DFT results

MgCdPb2O6 (space group R3)
functional: PET-MAD-S 1.6 (machine-learned potential)
remark: without LO-TO splitting
highest optical phonon frequency at Γ: 571 cm⁻¹

Ag₆GaSb (space group Pmm2), -0.75% [100] uniaxial strain
functional: SevenNet-l3i5 (machine-learned potential)
E_strain: 0.105 meV/atom
longitudinal stress in uniaxial tension (+) or compression (−): -0.237 GPa

HfSnSe₄, 2D sheet, in-plane strain: +0.5%, biaxial
functional: PBEsol
E_strain: 0.423 meV/atom
average in-plane stress (tensile positive): 0.388 N/m

WMoSe2Te2 (space group P3m1), +2.25% biaxial strain in the (0001) plane, other dimensions held
functional: PBE+D3(BJ)
remark: doubtful
ε(0): 16.5

BiSbTe₃, 2D sheet, in-plane strain: +3.2%, biaxial
functional: HSE06@PBE
theoretical minimum direct band gap: 1.350 eV

anduoite (ruthenium diarsenide), (001) in-plane biaxial strain of +3%
functional: r2SCAN
theoretical bandgap: 0.63 eV
experiment: unstrained RuAs2 (Pnnm): optical gap 0.8 eV (300 K, direct, approximate)

InZn4As3 (space group P4/mmm)
functional: PET-OMAD-S (machine-learned potential)
average volume per atom: 19.9 A^3/atom

K₅AuCS (space group R3m)
functional: PBE
electronic density of states near the Fermi level (within about 0.2 eV): 0.849 states/eV per atom

marcasite-type ruthenium diantimonide (space group Pnnm)
functional: vdW-DF-C09
remark: without LO-TO splitting
highest optical phonon frequency at Γ: 247 cm⁻¹

ordered NiGe₀.₂₅Si₀.₇₅ (space group P2₁/m), in the unit cell of Pt₄GeSi₃
functional: LDA
electronic density of states near the Fermi level (within about 0.4 eV): 0.398 states/eV per atom

rutile-type zirconium dioxide
functional: revTPSS
remark: doubtful
conduction-band effective mass: 0.80 m₀

WMo₅ (space group P4/mmm), -0.8% [001] uniaxial strain
functional: PBEsol
average volume per atom: 15.4 A^3/atom

Ba2InNbO6 (space group P4/mmm), +1% biaxial strain in the (001) plane
functional: r2SCAN
remark: doubtful
mh* (harmonic average over directions): 0.642 m₀

purple gold (AuAl₂)
functional: PBEsol
average volume per atom: 18.0 A^3/atom
experiment: volume 18.00 Å³/atom (diffraction)

Ti₃TaNi₂Al₆ (space group P2/m)
functional: PET-OMat-S (machine-learned potential)
enthalpy of formation: -0.43 eV/atom

Ca3Sr (space group P63/mmc)
functional: PBE+D3
remark: doubtful
electronic density of states near the Fermi level (within about 0.2 eV): 1.078 states/eV per atom

CaCuFe₄O₈ (space group R3m)
functional: PBE
enthalpy of formation: -1.37 eV/atom

V₃InO₆ (space group R3)
functional: PBEsol
electronic density of states near the Fermi level (within about 0.2 eV): 0.657 states/eV per atom
DOS spin polarization near EF: 99.98 %
max. atomic spin moment ms: 1.889 μB

iron(II) telluride (space group Cmcm)
functional: SevenNet-l3i5 (machine-learned potential)
remark: doubtful: it relaxed to a cell whose proportions differ from the given one's by over 8%
average volume per atom: 18.5 A^3/atom
experiment: FeTe (P63/mmc): volume 17.67 Å³/atom (diffraction)

MgIn₂GeO₆ (space group P-6m2)
functional: MACE-MPA-0 (machine-learned potential)
isotropic shear modulus μ (Hill approximation): 47.79 GPa
Hill Young's modulus EH: 128.6 GPa
C11: 211.2 GPa
C12: 145.5 GPa
C13: 100.4 GPa
C33: 164.9 GPa

GaAl₂P₃ (space group P3m1)
functional: PBEsol
C33: 169.2 GPa
C44: 42.24 GPa

Cu3Au-type ScIr₃
functional: PET-OMat-S (machine-learned potential)
isotropic shear modulus μ (Hill approximation): 106.0 GPa
Hill Young's modulus EH: 273.9 GPa
C11: 309.6 GPa
C12: 173.6 GPa
C44: 142.8 GPa
Poisson's ratio (Voigt–Reuss–Hill average): 0.291

AgCu₂Sn (space group Amm2), (100) in-plane biaxial strain of -1%
functional: PBEsol
maximum first-shell bond length around silver: 2.977 angstrom
relative change in the (100) interplanar spacing: 1.084 %

MnFe2Co (space group P3m1)
functional: SevenNet-0 (machine-learned potential)
enthalpy of formation: -0.05 eV/atom